tetragonal calcium titanate | rev-vdW-DF2 | volume: 11.2 Å³/atom; vs experiment: volume = 11.76 Å³/atom (298 K, diffraction)
Fe Σ5(210) with Zr | PBE | segregation energy: -1.24 eV per solute | segregation energy of the least bound solute: -1.24 eV | boundary expansion: 1.19 Å
monoclinic RaO2H2 (C2) | DFT-HSE06 | calculated least direct gap: 5.92 eV
Ni2Ga2Ge (P-3m1) | DFT-r2SCAN | energy of formation: -0.31 eV/atom
tetragonal NiLaSi (P4/nmm) | DFT-r2SCAN | states at Fermi level: 0.66 per eV per atom
monoclinic AuPt5 (C2/m) | r2SCAN+rVV10 | net moment: 0.00 μB/atom
monoclinic AuOF (P2_1/c) | r2SCAN+D4 | barrier to sliding: 12.06 meV/Å² | barrier to sliding, at the harder gap if there are two: 12.06 meV/Å²
orthorhombic Zr2ThCaSb2 (Pmma) | r2SCAN+rVV10 | volume: 26.8 Å³/atom
(115)-oriented tetragonal Al3Pt2Ir4Zr surface (P4/mmm) | DFT-r2SCAN | surface energy: 2.16 J/m2
LaTeCl (Pnma) | DFT-HSE06 | calculated band gap: 1.54 eV
cubic Al20Ti2Sr (Fd-3m), interstitial hydrogen (H_i) | DFT-r2SCAN | binding energy of one added H atom: -0.32 eV | volume that one added H atom takes up: 3.2 Å³ | change of the cell's net moment with one H atom added: 0.00 μB
(101)-oriented orthorhombic RuScSi surface | PET-MAD | adsorption energy of whole N2 by a learned potential, which relaxed the structures: -1.31 eV
(10-14)-oriented rhombohedral GaTh2As surface (R-3m) | RPBE | barrier to splitting gaseous N2 in RPBE: 0.18 eV
hexagonal Sn2InPt2 (P6_3/mmc) | DFT-r2SCAN | density: 11.47 g/cm³ | energy above competing phases: 28 meV/atom | cohesive energy: 4.61 eV/atom | states at Fermi level: 0.34 per eV per atom
ruthenarsenite (ruthenium arsenide), (011)-oriented surface | learned potential, on a structure that it relaxed and DFT didn't | adsorption energy of H by a learned potential, on a structure that it relaxed and DFT didn't: -0.19 eV | adsorption energy of O by a learned potential, on a structure that it relaxed and DFT didn't: 1.22 eV | adsorption energy of H less that of O by a learned potential, on a structure that it relaxed and DFT didn't: -1.41 eV
(001)-oriented orthorhombic WOSe2 surface (Cmme) | r2SCAN+rVV10 | work function: 5.65 eV